Simulation summary

compound & symmetry & case & method & remark & result & observed \\
\hline
InGaAlBP4 & I-4 & - & LDA & - & cell volume per atom 18 Å³ per atom & - \\
TaV & P4/nmm & m/n superlattice, m = 2, n = 2 & r2SCAN & - & volumetric mass density 12.22 g/cm^3; average nearest-neighbor distance ⟨d_NN⟩ 2.676 Å; length of lattice vector a 3.135 Å; c-axis length 6.409 Å; average nearest-neighbor distance around Ta (CN = 8) 2.800 Å; average nearest-neighbor distance around V (CN = 8) 2.676 Å & - \\
aluminium nitride (AlN) & P4_2/mnm & 6 GPa & PET-OMat-S+D3(BJ) (machine-learned potential) & - & isotropic average of the lattice thermal conductivity tensor at 300 K 233.5 W/(m·K); lattice contribution to the thermal conductivity normal to the c axis at 300 K 199.5 W/(m·K); lattice contribution to the c-axis thermal conductivity at 300 K 301.6 W/(m·K); average lattice thermal conductivity of the isotopically pure crystal at 300 K 233.8 W/(m·K) & AlN (P63mc) at ambient pressure: thermal conductivity = 285 W/(m K) (295 K); AlN (wurtzite, P63mc) at ambient pressure: thermal conductivity = 180 W/(m K) (ceramic) \\
Sr5CaGa4As8 & C2 & - & PBEsol & - & incompressibility 48 GPa & - \\
barium dioxide (BaO2) & Fm-3m & - & HSE06 & doubtful: it includes the strain energy of another functional's geometry & ΔE_f -0.5 eV per atom & BaO2 (I4/mmm): formation enthalpy = -634 kJ/mol, or -2.19 eV/atom (298 K) \\
Zn3PtSn8 & Pm-3m & - & MS1 & - & cell volume per atom 24 Å³ per atom & - \\
TiWCu2Ge4 & P4mm & - & PBEsol & - & elastic stiffness constant C33 227.2 GPa; elastic stiffness constant C44 90.06 GPa; Poisson's ratio (Voigt–Reuss–Hill average) 0.285; aggregate compressional wave velocity V_P 5.215 km/s; polycrystalline shear wave velocity 2.862 km/s; elastic-constant Debye temperature T_D 390.7 K & - \\
Ge3SbGaTe6 & R3m & - & vdW-DF3-opt1 & - & calculated bandgap energy 0.0 eV & - \\
strontium carbonate (SrCO3) & R3m & - & rev-vdW-DF2 & - & calculated bandgap energy 4.4 eV & - \\
BaSr2PbSb2O & I4mm & - & r2SCAN & - & cell volume per atom 31 Å³ per atom & - \\
CdInAsS & R3m & - & mBJ & - & harmonic average of the effective mass of holes over crystal directions 0.221 mₑ & - \\
Mg2InSbN4 & Pmn2_1 & - & PBEsol & - & cell volume per atom 14 Å³ per atom & - \\
Sc3InGaN5 & R3m & - & PBEsol & - & incompressibility 208 GPa & - \\
WSnS4 & P-6m2 & - & rVV10 & - & calculated bandgap energy 0.0 eV & - \\
RuPtGaAl & F-43m & - & HSE06 & - & elastic stiffness constant C44 105.2 GPa; Poisson's ratio (Voigt–Reuss–Hill average) 0.323; aggregate compressional wave velocity V_P 5.356 km/s; polycrystalline shear wave velocity 2.738 km/s; elastic-constant Debye temperature T_D 382.0 K & - \\
GaY2Ag & Fm-3m & - & PET-OMAD-S (machine-learned potential) & without LO-TO splitting & highest optical phonon frequency at Γ 153 cm^-1 & - \\
D019 WCo3 & - & +3% equibiaxial strain in (10-10), other strain components zero & PBEsol & - & frequency of the lowest Γ-point optical mode (negative values denote imaginary frequencies) 94.22 cm^-1 & - \\
Zr3Te2S2Se2 & Cm & - & r2SCAN+rVV10 & - & volumetric mass density 5.173 g/cm^3; average nearest-neighbor distance ⟨d_NN⟩ 2.658 Å; length of lattice vector a 14.41 Å; b-axis lattice constant 3.796 Å; c-axis length 9.214 Å; β (conventional cell) 107.0 ° & - \\
Ba3CaTe4 & Cmmm & -2% (001) biaxial strain & optB88-vdW & - & calculated bandgap energy 1.8 eV & - \\
Ti3Ga & Pmmn & - & SCAN+rVV10 & - & cell volume per atom 16 Å³ per atom & Ti3Ga (P63/mmc): volume = 16.54 Å³/atom (diffraction) \\
AuZn5 & P-62m & 10 GPa & PET-OMAD-S (machine-learned potential) & - & cell volume per atom 13 Å³ per atom & - \\
carbon dioxide (CO2) & P4_2/mnm & 6 GPa & HSE06+D3 & without LO-TO splitting & highest optical phonon frequency at Γ 2447 cm^-1 & CO2 (alpha-CO2 (cubic), Pa-3): highest zone-centre phonon = 2344 cm⁻¹ (film, 65 K, infrared transmission spectroscopy) \\
ZnTlAlS3Te & P1 & - & PBEsol & - & polycrystalline shear wave velocity 1.930 km/s; elastic-constant Debye temperature T_D 220.5 K & - \\
chalcopyrite magnesium silicon arsenide & I-42d & - & LDA & - & ΔE_f -0.3 eV per atom & - \\
alpha-quartz GeO2 & P3121 & +4.5% shear strain between [1-100] and [11-20] & HSE06 & - & calculated direct band gap 5.464 eV & unstrained GeO2 (hexagonal, quartz type, P3121): band gap = 6.6 eV \\
SrAuSi2P3 & P2_1/m & - & HISS & - & harmonic average of the effective mass of holes over crystal directions 0.372 mₑ; G_Hill 19.61 GPa; Young's modulus (Voigt–Reuss–Hill average) 51.58 GPa; ω_max(Γ) of the simulation cell 546.0 cm^-1; Poisson's ratio (Voigt–Reuss–Hill average) 0.315; aggregate compressional wave velocity V_P 3.967 km/s & - \\
zinc-blende InP & F-43m & -1% biaxial strain in the (110) plane & HSE06 & - & frequency of the lowest Γ-point optical mode (negative values denote imaginary frequencies) 304.1 cm^-1 & - \\
Rb2CdZrO4 & I-4 & - & PBEsol & - & static dielectric constant κ 10 & - \\
ScIn2AlO6 & C2/m & - & HSE06 & - & calculated direct band gap 3.244 eV; harmonic average of the effective mass of holes over crystal directions 1.495 mₑ & - \\
TaPtGa & F-43m & - & TPSSh & - & calculated bandgap energy 1.5 eV & - \\
Nb4B2SnTe & P-6m2 & uniaxial [11-20] strain of +2.4% & PBEsol & without LO-TO splitting & highest optical phonon frequency at Γ 636 cm^-1 & - \\
TaAu3Al2 & P4/mmm & - & r2SCAN & - & bulk resistivity × MFP, c direction 14.06 10⁻¹⁶ Ω m² & - \\